DFT results

formula  symmetry  system  functional  remark  result  expt.
Ba2OI2  Ibam  -  SCAN  doubtful: it includes the strain energy of another functional's geometry  formation enthalpy -2.54 eV atom⁻¹  -
ZrTaC2  P4/mmm  neutral tantalum monovacancy, periodic cell with 32 atoms  GGA-PBE  -  density of states N(E) averaged over approximately EF ± 0.4 eV 0.235 states/eV per atom  -
cubic strontium zirconium oxide  Pm-3m  -  SevenNet-l3i5 (machine-learned potential)  -  V/N 14.8 Å3/atom  SrZrO3 (Pnma): volume = 13.79 Å³/atom (diffraction)
Rb2In2Br3F3  R3m  -  GGA-PBEsol  -  V/N 27.0 Å3/atom  -